Computed values

- LiTlMoF6 (space group P312, No. 149): r2SCAN+rVV10 magnetic moment per atom 0.22 μB per atom
- MnAgF6 (space group R-3, No. 148), cell parameters taken from ReAgF6: DFT (PBEsol) magnetic moment per atom 0.25 μB per atom
- Co2ZnSn (space group Fm-3m, No. 225), biaxial ε_∥ = +1.6%, (110) plane: DFT (PBEsol) magnetic moment per atom 0.10 μB per atom
- MnPt5 (space group Cmmm, No. 65), biaxial ε_∥ = +2%, (010) plane: DFT (PBEsol) magnetic moment per atom 0.74 μB per atom
- Fe5Pt (space group Cmmm, No. 65): r2SCAN meta-GGA magnetic moment per atom 2.45 μB per atom
- VNi2Zn (space group P4/mmm, No. 123), cell parameters taken from VRu2Zn: HSE06 hybrid DFT magnetic moment per atom 0.83 μB per atom
- B19 TiAu (space group Pmma): DFT-LDA magnetic moment per atom 0.22 μB per atom
- inverse Heusler Mn2RuSn: DFT-LDA (remark: doubtful) magnetic moment per atom 0.51 μB per atom
- FePtPdNi5 (space group P4/mmm, No. 123): HSE06 hybrid DFT magnetic moment per atom 1.07 μB per atom
- PrRuSi (space group P4/nmm, No. 129), cell parameters taken from PrCoSi: DFT (PBEsol) magnetic moment per atom 0.71 μB per atom
- Sc5FeTe6 (space group P-31m, No. 162): r2SCAN meta-GGA magnetic moment per atom 0.23 μB per atom
- RhCu3 (space group Pmmm, No. 47), cell parameters taken from AuCu3: DFT-LDA magnetic moment per atom 0.00 μB per atom
- Ni3Au3Pd2 (space group C222): WC magnetic moment per atom 0.24 μB per atom
- Mg2V2IBr7 (space group Cm, No. 8): HLE17 (remark: not the ground state) magnetic moment per atom 0.50 μB per atom
- Fe4PtNi (space group Cmmm, No. 65): DFT (PBEsol) magnetic moment per atom 1.84 μB per atom
- TiO3 (space group R-3m, No. 166): vdW-DF (remark: doubtful: a missing or small moment may come from starting with too little spin, or none) magnetic moment per atom 0.00 μB per atom
- Heusler MnCo2Ge, uniaxial strain ε = +1.6% along [111]: WC magnetic moment per atom 1.25 μB per atom [expt.: unstrained MnCo2Ge (Fm-3m): saturation moment per atom 1.28 μB]
- ilmenite NiTiO3 (space group R-3, No. 148), uniaxial strain ε = +4.5% along [1-100]: DFT-LDA (remark: not the ground state) magnetic moment per atom 0.40 μB per atom [expt.: unstrained NiTiO3 (R-3): saturation moment per atom 0.446 μB (in a saturating field, 1.5 K, pulsed-field magnetisation)]
- Mn2W (space group I4/mmm): DFT-LDA magnetic moment per atom 0.96 μB per atom
- Cu2MnGeS2Te2 (space group Fmm2, No. 42): r2SCAN meta-GGA magnetic moment per atom 0.62 μB per atom
- TaRhNiLi (space group I-4m2, No. 119), cell parameters taken from TaRhNiCu: r2SCAN meta-GGA magnetic moment per atom 0.00 μB per atom
- CrBr2Cl (space group P1, No. 1): HSE06 hybrid DFT magnetic moment per atom 0.75 μB per atom
- BaSrCaFeO5 (space group Imm2, No. 44), under 8 GPa pressure: optB86b-vdW (remark: doubtful) magnetic moment per atom 0.25 μB per atom
- TiCrNiAl (space group F-43m), +2.4% uniaxial strain along [001]: HSE06 hybrid DFT magnetic moment per atom 1.25 μB per atom